Computed values

1. fcc La in Fm-3m, (001) surface, 10.3 Å film: DFT (PBEsol) average nearest-neighbor distance 3.530 Å, extent of the slab's atomic coordinates along the surface normal 7.338 Å, minimum interatomic distance 3.507 Å
2. Co3Ti3Ge2Si in P3, Al substituting for Ge (next to 6 Co and 3 Ti), 1 in 6: DFT (PBEsol) substitutional energy 0.55 eV
3. lead tin sulfide (PbSnS2) in Amm2, 2D form, 3 layers: HSE06@PBE calculated band gap 0.84 eV; vs measured: bulk PbSnS2 (Pnma): optical gap = 1.05 eV
4. 3R-WS2 in R3m, sheet, 3 layers: DFT-LDA (remark: doubtful) E_vac − E_VBM 5.25 eV; vs measured: WS2 (R3m): ionisation energy = 5.74 eV (film, 1 layer)
5. ZrHf2S4Te2 in C2/m, 2D form, 2 layers: r²SCAN+D3(BJ) average nearest-neighbor distance 2.613 Å, thickness t measured between outermost atomic centres 10.23 Å, mean spacing of neighbouring layers 6.485 Å
6. Ta3Sn intermetallic in Pm-3n, neutral Ta-on-Sn antisite, 32-atom cell: DFT-LDA (remark: doubtful: the average over energy may be far from the value at the Fermi level itself, and can even change the other way) density of states within about 0.4 eV of the Fermi energy 0.869 states/eV per atom
7. tetragonal PbO, 2D form, 2 layers: PW91 E_vac − E_CBM 2.27 eV
8. ordered Ga0.75Al0.25As in Pmm2, In substituting for Ga (site 2 of 2), 1 in 12: DFT (PBEsol) substitutional energy 0.31 eV
9. AlB4As5 in R3m: DFT (PBEsol) density of states within about 0.2 eV of the Fermi energy 0.094 states/eV per atom
10. Ag2PdSn intermetallic in P3m1, (11-20) slab, 7.7 Å film: DFT (PBEsol) average nearest-neighbor distance 2.676 Å, extent of the slab's atomic coordinates along the surface normal 6.767 Å, minimum interatomic distance 2.596 Å
11. ordered NbAs0.5P0.5(010) in Imm2, 8.5 Å film: r2SCAN meta-GGA average nearest-neighbor distance 2.521 Å, extent of the slab's atomic coordinates along the surface normal 6.971 Å, minimum interatomic distance 2.462 Å
12. lead tin telluride (PbSnTe2) in R-3m, neutral Te-on-Pb antisite, 28-atom cell: DFT (PBEsol) max. atomic spin moment m_s 0.001 Bohr magnetons
13. titanium molybdenum carbide (TiMo3C4) in P-6m2: MACE-MPA-0 (machine-learned potential) average volume per atom 10.4 Å3/atom
14. cobalt platinum silicide (CoPtSi2) in P21: DFT (PBE) minimum interatomic distance 2.318 Å
15. ordered ZrSn0.5Ge0.5O4 in I-42m: DFT (PBE) hole effective mass (harmonic mean over directions) 2.137 m₀
16. CdZnCl4 in P2/m, sheet, 3 layers: PBE+D3(BJ) E_vac − E_VBM 7.82 eV